Compound  Symmetry  System  lab value  Method  Remark  Calculated minimum vertical band gap [eV]
BiAlO3  No. 194  cell parameters taken from YAlO3  -  mBJ  -  2.973
AlSb  -  +0.5% [111] uniaxial strain  unstrained AlSb (F-43m): smallest direct gap = 2.22 eV (300 K, optical)  GW (G0W0 from PBE)  -  2.239
K6Si2O7  No. 14  P = 16 GPa  -  PBE0@PBE  -  7.416
TeO2  P212121  -  TeO2 (alpha-TeO2 (paratellurite), P41212): smallest direct gap = 3.79 eV (powder, diffuse reflectance spectroscopy)  DFT (PBE)  doubtful: it relaxed to a cell whose proportions differ from the given one's by over 8%  2.537
Zr3Ge3N8  No. 146  -  -  HSE06@PBE  -  3.480
In4YSc3N8  No. 156  -  -  HSE06 hybrid DFT  -  1.929
GeSi9  I-4  on the lattice of SnSi9  -  revPBE  -  1.376
SnCl4  No. 13  +2.4% isotropic strain within the (001) plane  -  r²SCAN+D3(BJ)  -  2.945